DFT results

## cadmium(II) bromide, two-dimensional crystal, 180°-twisted bilayer, Br-on-Br stacking
r²SCAN+D3(BJ) results
interlayer binding energy of the bilayer: 0.117 J m-2

## HfSeTe, two-dimensional crystal
vdW-DF2 results
remark: doubtful
EA: 4.97 eV

## BiSbSe3, two-dimensional crystal, 180°-twisted bilayer, Se-on-Se stacking
r2SCAN results
remark: doubtful
IP: 5.73 eV

## Ti2FeNiSn2 (P-4m2, #115), (2,2) superlattice
LDA results
remark: doubtful: it includes the strain energy of another functional's geometry
E_form: -0.35 eV/atom

## Mg2Zn2SSe2Te (P-42_1m, #113), (2,2) superlattice
MACE-MPA-0 (machine-learned potential) results
G_Hill: 20.55 GPa
Young's modulus E in the Hill approximation: 54.08 GPa

## LaZn2 (P6/mmm)
MACE-MPA-0 (machine-learned potential) results
cell volume per atom: 23.2 Å³/atom
expt.: LaZn2 (Imma): volume = 23.00 Å³/atom (diffraction)

## NbCr2RuCN (Pm, #6), (2,2) superlattice
PET-OMat-S (machine-learned potential) results
cell volume per atom: 11.3 Å³/atom

## NbMoCSi (P3m1, #156)
r2SCAN results
average DOS within approximately ±0.4 eV of the Fermi level: 0.584 states/eV per atom

## Cs2CdPbBr6 (P4/mmm), 1 + 1 superlattice
PBEsol results
cell volume per atom: 37.0 Å³/atom

## NiClBr, two-dimensional crystal, bilayer, parallel stacking, Cl over Ni
PBE+D3(BJ) results
remark: doubtful
EA: 4.98 eV

## Hf2WMoSi4 (Pmm2, #25)
PET-MAD-S 1.6 (machine-learned potential) results
ΘD (elastic): 369.7 K

## Mo2TeSSe2 (R3m, #160), (1,1) superlattice
PET-MAD-S 1.6+D3(BJ) (machine-learned potential) results
E_form: -0.69 eV/atom

## CoCuAs4 (P-1, #2)
LDA results
average DOS within approximately ±0.4 eV of the Fermi level: 0.306 states/eV per atom

## indium monosulfide, two-dimensional crystal, bilayer, parallel stacking, S over In
HSE06@PBE results
IP: 6.54 eV

## BiSbSe2Te, two-dimensional crystal, 2L, θ = 180°, Se atop Te
HSEsol results
calculated direct band gap: 1.004 eV

## BAlSbAs (Pc, #7), (2,2) superlattice
PET-OMat-S (machine-learned potential) results
E_form: 0.18 eV/atom